Computed values

Calculations on GaBeBO₄ in R-3 with r2SCAN yield a cell volume per atom of 8.8 Å3/atom.
Calculations on the (10-17) facet of CrFeO₃ in R-3 with r2SCAN+U yield a surface energy σ of 1.56 J/m^2.
With strained cells' levels (r2SCAN, without spin-orbit coupling), we obtain for Ni₂Tl₂O₇ in Fd-3m (temperature: 900, bands: hse06, carriers: electrons, doping: 19) an electron DP constant of 3.1 eV.
With r2SCAN+U, we obtain for Mo₃V₂O₁₄ in Pna2₁ a modulus of rigidity (G) of 37 GPa and a modulus of elasticity of 87 GPa.
Calculations on Ag2PbSe3 in Cmc21 with r2SCAN+rVV10 yield a net magnetization of 0.00 Bohr magnetons per atom.
With phonons at Γ and the response to a field (r2SCAN), we obtain for Pb₂UO₁₀P₂ in P-1 a total (electronic + ionic) dielectric constant passed to AMSET of 12.6 and an effective polar-mode energy Epo of 38 meV.
Calculations on Pd₂TeSe₂ in R-3m (spin-orbit: if heavy) with the Boltzmann equation for a metal (r2SCAN, scaled by Ziman's formula, with PBEsol's spin-orbit correction) yield a Ziman resistivity ρe-ph at T = 77 K (r²SCAN plus SOC correction, if any) of 7.26 μΩ cm.
With HSE06, we obtain for Zr3N4 in Pnma (remark: without LO-TO splitting) a top zone-centre optical mode of 796 cm^-1.
Calculations on Y2AsSe in R-3m with r2SCAN yield a net magnetization of 0.00 Bohr magnetons per atom.
With r2SCAN, we obtain for Sn₇Ti₃O₂₀ in Cmmm a low-frequency dielectric constant of 21.7.
With HSE06, we obtain for BeMgTe₂ in I-42d a calculated energy band gap of 2.86 eV.
With HSE06, we obtain for CdZn3Sb8 in P21 a calculated energy band gap of 1.25 eV.
With r2SCAN+rVV10, we obtain for Ba3N in P63/mcm a net magnetization of 0.00 Bohr magnetons per atom.
Calculations on HgCsF₄ in C2/c with r2SCAN+rVV10 yield an E_f of -1.97 eV atom⁻¹.
With r2SCAN, we obtain for In₂CuAgS₄ in Pc a bulk modulus B0 of 65 GPa.
Calculations on GaP in P42/mnm (temperature: 300, bands: hse06, carriers: holes, doping: 19) with strained cells' levels (r2SCAN, without spin-orbit coupling) yield a valence-band deformation potential of 2.2 eV.
With r2SCAN, we obtain for L12 PtNi₃ a density of 12.97 g/cc, an energy relative to competing phases of -10 meV atom⁻¹, a cohesive energy Ec of 4.98 eV atom⁻¹ and a density of states at the Fermi level of 1.28 per eV per atom.
Calculations on gadolinium digermanate (Gd₂Ge₂O₇) in Fd-3m (temperature: 300) with Boltzmann equation in the hybrid HSE06 yield an average phonon broadening relative to mode frequency at 300 K from the BTE with the HSE06 hybrid functional of 2.45 % and a relative coherence contribution to the lattice thermal conductivity at 300 K (BTE, HSE06) of 10.09 %.
With r2SCAN, we obtain for FeCo9 in P4/m a maximum atomic magnetic moment μ_max of 2.94 μB, a magnetic polarization J of 2.06 T, a magnitude of the spin polarisation of the Fermi-level density of states of 62 % and an E(lowest non-FM order) − E(FM) of 149 meV per magnetic atom. Measurements on FeCo9 (Fm-3m) find a saturation magnetisation of 2.011 T.
With HSE06, we obtain for BaZnCO₃F₂ in P6₃/m a cell volume per atom of 12.8 Å3/atom. Measurements on it find a volume of 12.56 Å³/atom (diffraction).
Calculations on Al₈Fe₃CoN₁₂ in P3m1 with r2SCAN yield a bulk modulus B0 of 192 GPa.
With phonons at Γ and the response to a field (r2SCAN+rVV10), we obtain for AgCuAsP₃ in P2₁/c (temperature: 600, bands: hse06, carriers: electrons, doping: 19) a total (electronic + ionic) dielectric constant passed to AMSET of 16.4 and an effective polar-mode energy Epo of 15 meV.
With isotropic Eliashberg theory in PBEsol, we obtain for Ti₄ScN₅ in I4/mmm a superconducting critical temperature Tc from the isotropic Eliashberg equations of 8.4 K.
Calculations on CaLi₂N in P3m1 with r2SCAN yield a density of 1.57 g/cc, an energy relative to competing phases of 79 meV atom⁻¹, a cohesive energy Ec of 3.01 eV atom⁻¹ and a density of states at the Fermi level of 0.21 per eV per atom.
With r2SCAN, we obtain for BeB₄S₇ in C2 a modulus of rigidity (G) of 79 GPa and a modulus of elasticity of 185 GPa.
Calculations on ZnCs₄Sb₂ in R-3m with r2SCAN+rVV10 yield a net magnetization of 0.00 Bohr magnetons per atom.
With r2SCAN+rVV10, we obtain for Al₂MgB₂ in P-3m1 a bulk modulus B0 of 99 GPa.
With Boltzmann equation in the hybrid HSE06, we obtain for LiYMgF6 in P312 (temperature: 300) an average lattice thermal conductivity at 300 K (HSE06) of 4.1 W m⁻¹ K⁻¹, a lowest directional lattice thermal conductivity at 300 K from the Boltzmann transport equation with HSE06 of 3.66 W m⁻¹ K⁻¹, a κph anisotropy ratio (max/min, 300 K, HSE06-BTE) of 1.36, an average phonon broadening relative to mode frequency at 300 K from the BTE with the HSE06 hybrid functional of 4.00 % and a relative coherence contribution to the lattice thermal conductivity at 300 K (BTE, HSE06) of 11.00 %.
Calculations on Mo₃V₄ in R-3 with r2SCAN yield a bulk modulus B0 of 227 GPa.
Calculations on BiDy₂PrCs₄SeS₇ in Cm with Meep, on r2SCAN with the gap of HSE06 (remark: a lower bound) yield a polarization extinction ratio (PER) of the wire grid at 193 nm of 64.4 dB.
With r2SCAN, we obtain for SnIr₄Ti₃HfSb₃ in P-43m a bulk modulus B0 of 168 GPa.
Calculations on spinel CdAl2S4 in Fd-3m with HSE06 yield a cell volume per atom of 19.5 Å3/atom. In the lab, CdAl2S4 (I-4) shows a volume of 22.82 Å³/atom (diffraction).